Simulation summary

Crystal	Space group	System	Theory	Remark	Atomic volume [Å^3/atom]	experimental value
LiLaV2O7	I-4m2	+1% uniaxial strain along [110]	PBEsol+U	-	11.7	-
Sn5C	P3m1	-	MACE-MPA-0 (machine-learned potential)	-	28.8	-
gold (Au)	Im-3m	-	DFT-r2SCAN	-	17.7	Au (Fm-3m): volume 16.96 Å³/atom (diffraction)
HgMnAl4Se8	F-43m	-	DFT-PBEsol	not the ground state	22.1	-
PtAu	P4/mmm	biaxially strained by -0.5% in the (110) plane	DFT-PBE	-	16.8	-
Pb4Hg4S7Se	Cm	-	DFT-PBEsol	-	28.9	-
Cs2ScInF6	Fm-3m	-	DFT-PBE	-	21.2	-
H-phase Ti2CS	-	-	MACE-MPA-0 (machine-learned potential)	-	12.6	volume 12.49 Å³/atom (diffraction)
Ta2W3VC6	Cm	biaxially strained by -3% in the (010) plane	PET-MAD-S 1.6 (machine-learned potential)	-	10.1	-
BaTi2SnS6	P4/mmm	-	PET-OMat-S (machine-learned potential)	-	22.1	-
ReSSe	P-6m2	-	PBE+D3(BJ)	-	17.8	-
beta-Si3N4	P63/m	+1.5% biaxial strain in the (0001) plane	DFT-PBE	-	10.9	unstrained Si3N4 (P63/m): volume 10.42 Å³/atom (diffraction)
IrCu3	Cmmm	-	DFT-PBEsol	-	12.5	-
LaAu2Si2	I4/mmm	-	DFT-PBEsol	-	19.2	volume 19.15 Å³/atom (diffraction)
MgCdGa4O8	F-43m	+2% axial strain in the [110] direction	GFN1-xTB (tight binding)	-	11.6	-
Zr2HfO6	P-3m1	-	DFT-PBE	-	11.1	-
AlBNP	P-6m2	-	PBE+D3(BJ)	-	14.0	-
LaTiAl2O6	I-42m	pressurized to 1.5 GPa	DFT-r2SCAN	-	10.0	-
NbRe3S4Te4	R3m	-	PET-MAD-S 1.6 (machine-learned potential)	-	22.1	-
HfZrCN	P4/mmm	-	DFT-PBE	-	12.4	-
KBiNb2O6	P4/mmm	-	DFT-PBE	-	13.4	-
Ga4Se3S	P3m1	-	PET-OMat-S+D3(BJ) (machine-learned potential)	-	23.7	-
CdZnTe2	P3m1	-	PET-OMat-S (machine-learned potential)	-	32.9	-
ScAlAs2	P3m1	pressurized to 4 GPa	DFT-PBE	-	24.7	-
half-Heusler MnAuSb	-	-	DFT-PBEsol	not the ground state	21.2	volume 21.58 Å³/atom (diffraction)
BaSrZr2O6	Amm2	biaxially strained by -1% in the (001) plane	rigid-ion Morse (force field)	doubtful	14.4	-
K2NiFeF7	Imma	-	PBE+U	-	14.9	-
Ru3Rh	P-6m2	-	DFT-PBE	-	13.8	-
SnSrHf2O6	P4/mmm	pressurized to 3 GPa	TPSS	-	13.8	-
Cu2InGaO4	P-3m1	biaxially strained by -2% in the (10-10) plane	DFT-PBE	-	12.6	-
Sc2GaN3	I4/mmm	-	PET-MAD-S 1.6 (machine-learned potential)	-	10.8	-
Co4NiGe	P-6m2	pressurized to 2.5 GPa	DFT-r2SCAN	-	11.1	-